Calculated properties

| formula | space group | case | method | remark | result | measured |
|---|---|---|---|---|---|---|
| ordered Hg0.5Zn0.5Se | P3m1 | - | DFT-r2SCAN | - | lattice parameter a 4.169 Å; lattice parameter c 27.70 Å; mass per unit volume 6.753 g/cm^3; average nearest-neighbour interatomic distance 2.522 Å; d_min(Zn–first shell) 2.436 Å; distance from Zn to its farthest first-shell neighbor 2.522 Å | - |
| MoSeTe | P63mc | - | GW (G₀W₀@PBE) | - | computed minimum direct energy gap 1.637 eV | - |
| KLaRuO4 | I4mm | (001) in-plane biaxial strain of +3% | DFT-PBEsol | - | lattice parameter a 3.970 Å; lattice parameter c 12.28 Å; mass per unit volume 5.888 g/cm^3; average nearest-neighbour interatomic distance 2.098 Å; d_min(K–first shell) 2.435 Å; distance from K to its farthest first-shell neighbor 2.826 Å | - |
| In2SeS | R3m | +0.75% biaxial strain in the (0001) plane | PET-OMAD-S+D3(BJ) (machine-learned potential) | - | volume per atom 26.2 Å³ per atom | - |
| Sr2ZrNbO6 | P4/mmm | - | DFT-PBEsol | - | ΔHf -3.13 eV/atom | - |
| MgCdAl4O8 | F-43m | - | DFT-PBEsol | - | static dielectric constant ε0 8.8 | - |
| CrNbS4 | P-6m2 | - | DFT-PBEsol | doubtful | computed bandgap energy 0.00 eV | - |
| CaSO4 | Pmn21 | - | DFT-PBE | - | conduction-band effective mass 0.53 m₀ | - |
| NbNi | R-3m | - | PET-OMat-S (machine-learned potential) | - | ΔHf 0.13 eV/atom | Nb6.5Ni6.5 (alloy, R-3m): formation enthalpy = -293.8 kJ/mol (calorimetry) |
| Fe5Co4Pd | P4/mmm | (001) in-plane biaxial strain of -2% | DFT-PBE | - | volume per atom 11.8 Å³ per atom | - |
| MnP-type NiSi | - | (001) in-plane biaxial strain of +2% | DFT-PBEsol | - | density of states within about 0.2 eV of the Fermi energy 0.262 states/eV per atom; strain-induced change in total energy 9.422 meV per atom; direction-averaged in-plane stress σip (positive for tension) 5.659 GPa | - |
| NiSBr | - | nanosheet, uniaxial strain εxx = +3%, x ∥ shortest lattice vector | DFT (LDA) | - | work function φ 5.57 eV | - |